Calculated properties

With PBEsol+SOC, we obtain for tetragonal Ti4IrAu (P4/mmm) (on the lattice of Ti4IrCu) an electronic density of states near the Fermi level (within about 0.2 eV) of 0.498 states/eV per atom.
With LDA, we obtain for tetragonal RuRhGa2 (P4/mmm) a mean atomic volume of 13.1 Å³/atom.
Calculations on tetragonal CaNiSi (P4/nmm) with LDA yield a formation enthalpy of -0.65 eV atom⁻¹.
With r2SCAN+SOC, we obtain for Na2Cd2SSe2 (C2/m) (remark: doubtful: it includes the strain energy of another functional's geometry) a formation enthalpy of -0.98 eV atom⁻¹.
Calculations on tetragonal ScHfNi (P4/nmm) (on the lattice of YHfNi) with LDA yield an electronic density of states near the Fermi level (within about 0.2 eV) of 1.083 states/eV per atom.
Calculations on rhombohedral NaLuSe2 (R-3m) with HSE12s yield a theoretical lowest direct band-gap energy E_dir of 3.991 eV.
With PBEsol, we obtain for BeZn4Se2Te3 (Cm) (at 2 GPa) a lowest optical-branch frequency at the BZ center (negative for an imaginary mode) of 44.46 cm^-1.
With LAK, we obtain for tetragonal SrHfIr2Al (I-4m2) a formation enthalpy of -0.87 eV atom⁻¹.
Calculations on LaCo3Al2 (P6/mmm) with OFR2 yield an electronic density of states near the Fermi level (within about 0.4 eV) of 0.938 states/eV per atom, a spin polarization near EF of -38.65 % and a maximum atom-resolved spin moment of 0.449 μB.
Calculations on monoclinic MoPbO2 (C2/m) with LDA+U yield a theoretical E_gap of 0.00 eV.
With r2SCAN, we obtain for Na2HgSiS2Se2 (C2) a lowest optical-branch frequency at the BZ center (negative for an imaginary mode) of 42.15 cm^-1, a mean clamped-ion dielectric constant of 5.542 and a long-wavelength index of refraction (isotropic average) of 2.354.
Calculations on BaSe2 (C2/c) with LDA yield a mean atomic volume of 30.9 Å³/atom. As measured, BaSe2 (C2/c) has a volume of 33.10 Å³/atom (diffraction).
Calculations on Al2Se5 (I4/m) (-2% uniaxial strain along [100]) with SOGGA11-X yield a theoretical E_gap of 3.87 eV.
Calculations on tetragonal ordered Sn0.2Si0.8C (I-4m2) with PBEsol yield a mean atomic volume of 11.3 Å³/atom.
With PBEsol, we obtain for tetragonal Rb2MgCdAs2 (P-4m2) an electron effective mass m* of 0.08 m0.
Calculations on hexagonal Sr3BSbO3 (P63/mmc) with PBEsol yield a VRH shear modulus G of 37.48 GPa, a Young's modulus E in the Hill approximation of 92.15 GPa, a second-order elastic constant C11 of 126.5 GPa, a second-order elastic constant C12 of 37.55 GPa and a second-order elastic constant C13 of 27.74 GPa.
With r2SCAN, we obtain for cubic NiIn2 (Fm-3m) (+1% biaxial strain in the (001) plane) a theoretical E_gap of 0.00 eV.
Calculations on In4PAsSb2 (Pmm2) (+1% biaxial strain in the (001) plane) with PBEsol yield a lowest optical-branch frequency at the BZ center (negative for an imaginary mode) of 34.21 cm^-1.
Calculations on tetragonal SnTe3 (P4/mmm) with r2SCAN yield a mean atomic volume of 32.4 Å³/atom.
With r2SCAN, we obtain for cubic CuNbF6 (Fm-3m) (remark: doubtful) a hole effective mass (harmonic mean over directions) of 2.669 m0.
With WC, we obtain for cubic Pd3Zn (Pm-3m) (-1.5% biaxial strain in the (001) plane) a lowest optical-branch frequency at the BZ center (negative for an imaginary mode) of 133.5 cm^-1.
With r2SCAN, we obtain for trigonal BaLaCd2Zn2 (P-3m1) an electrical resistivity at 300 K of 101.7 μΩ-cm.
With rev-vdW-DF2, we obtain for cubic diamond (carbon) (+2.4% uniaxial strain along [111]) a theoretical E_gap of 4.41 eV. Experiment gives unstrained C (diamond, Fd-3m) a band gap of 5.47 eV.
Calculations on Ba2SrWO6 (I4/m) with PET-OMAD-S (machine-learned potential) (remark: without LO-TO splitting) yield a top zone-centre optical mode of 792 cm^-1.